Calculated properties

We ran r²SCAN on TaPt [Cmcm, No. 63] and found that its a is 2.802 Å, its b is 10.37 Å, its length of lattice vector c is 4.572 Å, its ρ is 18.81 g/cm^3, its mean distance to the closest neighbouring atom is 2.723 Å and its shortest bond length from Ta to its first coordination sphere is 2.723 Å. As measured, unstrained Pd2Ge (Fe2P type, P-62m) has a density of 10.69 g/cm³ (X-ray density). As measured, unstrained Pd2Ge (C22, P-62m) has a = 6.67 Å. When hexagonal Pd2Ge (under biaxial strain of +1% in the (0001) plane) is calculated with r²SCAN, the a is 6.749 Å, the length of lattice vector c is 3.444 Å, the ρ is 10.47 g/cm^3, the mean distance to the closest neighbouring atom is 2.543 Å, the shortest bond length from Ge to its first coordination sphere is 2.493 Å and the distance from germanium to the furthest atom in its first coordination sphere is 2.702 Å. We ran r²SCAN on Ba2ReH7 [Cm] (+1.6% biaxial strain in the (001) plane) and found that its a is 8.226 Å, its b is 8.836 Å, its length of lattice vector c is 5.771 Å, its ρ is 5.276 g/cm^3, its mean distance to the closest neighbouring atom is 1.903 Å and its shortest bond length from Re to its first coordination sphere is 1.690 Å. When AgCuMgSnTe4 [I-4, No. 82] (uniaxial strain ε = +2% along [001]) is calculated with r²SCAN, the a is 6.317 Å, the length of lattice vector c is 12.78 Å, the ρ is 5.370 g/cm^3, the mean distance to the closest neighbouring atom is 2.666 Å, the shortest bond length from Te to its first coordination sphere is 2.583 Å and the distance from tellurium to the furthest atom in its first coordination sphere is 2.822 Å. Measurements on TeO2 (P212121) find a = 4.351, b = 4.898, c = 8.576 Å (diffraction, on the paper's own axes). When TeO2 [P2_12_12_1, No. 19] is calculated with PBEsol (remark: doubtful), the a is 4.294 Å. Experiment gives F2 (solid) at ambient pressure a density of 1.9 g/cm³. We ran HSE06+D3 on F [Cmce] (at 3 GPa) and found that its a is 4.758 Å, its length of lattice vector c is 6.384 Å, its ρ is 2.548 g/cm^3, its mean distance to the closest neighbouring atom is 1.388 Å, its shortest bond length from F to its first coordination sphere is 1.388 Å and its distance from fluorine to the furthest atom in its first coordination sphere is 1.388 Å. In the lab, V2AlC (MAX phase, P63/mmc) shows a density of 4.87 g/cm³ (single crystal, theoretical density from lattice constants). When V2AlC [R3m] is calculated with r²SCAN, the a is 2.882 Å, the length of lattice vector c is 19.74 Å, the ρ is 4.941 g/cm^3 and the mean distance to the closest neighbouring atom is 2.186 Å. When Ag4SnSb [P4/mmm, No. 123] (under biaxial strain of +1.5% in the (110) plane) is calculated with r²SCAN, the a is 3.772 Å, the length of lattice vector c is 8.672 Å, the ρ is 9.050 g/cm^3, the mean distance to the closest neighbouring atom is 2.878 Å, the shortest bond length from Sn to its first coordination sphere is 2.866 Å and the distance from tin to the furthest atom in its first coordination sphere is 3.075 Å.